formula & space group & case & lab value & theory & remark & result \\
\hline
hexagonal BaCdSe$_{2}$ & P6$_{3}$/mmc, hexagonal & - & - & PBEsol & - & harmonic average of the effective mass of holes over crystal directions 0.283 m₀; Hill shear modulus 17.31 GPa; Young's modulus (Voigt–Reuss–Hill average) 46.70 GPa; single-crystal elastic constant C11 71.42 GPa; single-crystal elastic constant C12 45.08 GPa \\
tetragonal Pb$_{4}$CGe$_{3}$ & P$\bar{4}$m2, tetragonal & - & - & PET-OMat-S (machine-learned potential) & without LO-TO splitting & ω$_{max}$(Γ) 372 1/cm \\
orthorhombic BaSr$_{2}$CaO$_{4}$ & Cmmm, orthorhombic & ε$_{biax}$ = -0.8% in the (001) plane & - & PBEsol & - & calculated bandgap 2.66 eV \\
orthorhombic TiVNb$_{2}$O$_{8}$ & Immm, orthorhombic & - & - & HSE06 & - & Hill shear modulus 109.5 GPa; Young's modulus (Voigt–Reuss–Hill average) 285.7 GPa; highest phonon frequency at q = 0 for the cell used in the calculation 824.1 1/cm; maximum atom-resolved spin moment 1.648 μ_B; ν (Hill average) 0.304; v$_{L}$ (polycrystal) 8.652 km/s \\
L12 Ni3Sn & Pm-3m & - & Ni3Sn (MgCd3 type, P63/mmc): formation enthalpy = -24.6 kcal/mol (298 K) & rev-vdW-DF2 & - & formation energy per atom -0.20 eV per atom \\
tetragonal FeAlGe & P4/nmm, tetragonal & - & - & HISS & - & electronic DOS in a window of about ±0.4 eV centered on the Fermi energy 0.283 states/eV per atom \\
SnCGeSi5 & Pmm2 & - & - & HSE06 & - & formation energy per atom 0.31 eV per atom \\
monoclinic PbHgS$_{2}$ & C2/m, monoclinic & - & - & HLE16 & - & electron effective mass 0.24 m₀ \\
rhombohedral Cd$_{4}$Zn$_{3}$Se$_{7}$ & R3m, rhombohedral & - & - & r²SCAN & - & density 5.438 g/cm3; average nearest-neighbor distance 2.533 Å; lattice constant a 4.181 Å; unit-cell parameter c 72.52 Å; mean bond length between the Se site and its 4 nearest neighbours 2.573 Å \\
cubic InP & F$\bar{4}$3m, cubic & ε$_{biax}$ = -2.25% in the (110) plane, all other strains zero & unstrained InP (zinc blende, F-43m): band gap = 1.34 eV (300 K) & LDA & - & calculated direct gap E$_{g}$,dir 0.542 eV \\
rhombohedral Ba$_{3}$Ta$_{2}$O$_{8}$ & R$\bar{3}$m, rhombohedral & - & - & LDA & - & calculated bandgap 4.36 eV \\
orthorhombic TiAlNb$_{2}$O$_{8}$ & C222, orthorhombic & - & - & r²SCAN & - & formation energy per atom -3.02 eV per atom \\
tetragonal YB$_{2}$ & I4/mmm, tetragonal & - & - & PET-OMAD-S (machine-learned potential) & - & formation energy per atom 0.35 eV per atom \\
orthorhombic Mn$_{3}$Fe$_{2}$NiAl$_{6}$ & Cmmm, orthorhombic & - & - & MACE-MPA-0 (machine-learned potential) & - & incompressibility 125 GPa \\
TiHf4AlC2 & P-6m2 & - & - & TM & - & electronic DOS in a window of about ±0.2 eV centered on the Fermi energy 0.392 states/eV per atom \\
tetragonal WRu$_{2}$Ni & I4/mmm, tetragonal & - & - & HSE06 & - & formation energy per atom 0.09 eV per atom \\
tetragonal WRh$_{6}$Sn & P4/mmm, tetragonal & - & - & optB86b-vdW & - & electronic DOS in a window of about ±0.2 eV centered on the Fermi energy 0.620 states/eV per atom \\
zinc blende BP & - & uniaxially strained by -1.6% along [001] & unstrained BP (F-43m): volume = 11.77 Å³/atom (diffraction) & optB88-vdW & - & average volume per atom 11.9 Å³ per atom \\
orthorhombic GaAlPSb & P222$_{1}$, orthorhombic & - & - & PBEsol+D3(BJ)+SOC & - & average volume per atom 23.6 Å³ per atom \\
triclinic Ag$_{2}$TaPO$_{6}$ & P$\bar{1}$, triclinic & - & - & PBEsol & - & incompressibility 71 GPa \\
hexagonal HfTi$_{2}$B$_{6}$ & P6/mmm, hexagonal & - & - & HSE12 & - & calculated bandgap 0.00 eV \\
rhombohedral Hg$_{2}$Zn$_{2}$S$_{3}$Se & R3m, rhombohedral & - & - & PBEsol & - & incompressibility 64 GPa \\
GaAl3PAs3 & Cm & - & - & rMS-RPBEl & - & average volume per atom 22.8 Å³ per atom \\
monoclinic Sc$_{2}$InN$_{3}$ & P2/m, monoclinic & - & - & HSE06 & - & calculated bandgap 1.90 eV \\